Simulation summary

compound; space group; system; method; remark; result; experiment
SnGe; R-3m; neutral O in an interstitial position (Oᵢ), 28 atoms/cell; SCAN; -; near-Fermi-level density of states (DOS, window half-width ≈ 0.4 eV) 0.060 states/eV per atom; -
NbWMoSi₆(100) surface; Fmm2; 6.8 Å thick film; PBEsol; -; work function φ 4.18 eV; -
TaNbCS₂; -; atomically thin sheet; WC; doubtful: it includes the strain energy of another functional's geometry; mixing enthalpy ΔH_mix with respect to Nb₂CS₂ and Ta₂CS₂ in the same 2D structure -2.244 meV/atom; -
IrAl₃(11-20) surface; P6₃/mmc; 10.7 Å thick film; PBE; -; near-Fermi-level density of states (DOS, window half-width ≈ 0.2 eV) 0.237 states/eV per atom; -
SnSi₂Ge₃; P3m1; neutral O in an interstitial position (Oᵢ), 24 atoms/cell; WC; -; near-Fermi-level density of states (DOS, window half-width ≈ 0.4 eV) 0.067 states/eV per atom; -
alpha-cristobalite GeO₂(001) surface; P4₁2₁2; 7.3 Å thick film; PBE; -; E_vac − E_CBM 5.96 eV; -
TiB(001) surface; Pnma; 9.0 Å thick film; LDA; -; work function φ 3.91 eV; -
HfZrTiN₃; C2; -; PBEsol; -; near-Fermi-level density of states (DOS, window half-width ≈ 0.4 eV) 0.375 states/eV per atom; -
TaPtAl2; Pmc21; (010) surface, 11.3 Å film; PBEsol; -; "mean nearest-neighbor separation 2.645 Å; slab thickness d between the centres of the outermost atoms 9.705 Å; shortest interatomic distance d_min 2.575 Å"; -
CdMg₃S₃Se; R3m; -; WC; -; formation enthalpy -1.25 eV atom⁻¹; -
Ti₂SiGe; Pmmm; Ga on the Si site (GaSi), substituted fraction x = 1/8; PBEsol; -; near-Fermi-level density of states (DOS, window half-width ≈ 0.4 eV) 0.631 states/eV per atom; -
Li2GaPTe; P4/mmm; (110) surface, 7.7 Å film; PBE; -; work function φ 4.52 eV; -
Ti₂SiGe₃(100) surface; C2; 8.6 Å thick film; PBEsol; -; "mean nearest-neighbor separation 2.566 Å; slab thickness d between the centres of the outermost atoms 6.764 Å; shortest interatomic distance d_min 2.517 Å"; -
MoSiC₂; P3m1; -; LDA; -; "a-axis length 3.080 Å; unit cell dimension c 10.93 Å"; -
Mg₄SnGeSi₂O₁₂; P1; -; PBE; -; calculated band gap 2.96 eV; -
MgV₂O₆; C2/m; -; PBEsol; -; "a-axis length 9.869 Å; b-axis lattice constant 3.460 Å; unit cell dimension c 7.013 Å; D_calc 3.111 g/cm3; mean nearest-neighbor separation 1.735 Å; conventional-cell β 97.96 degrees"; a = 9.279, b = 3.502, c = 6.731 Å (powder, X-ray diffraction, on the paper's own axes)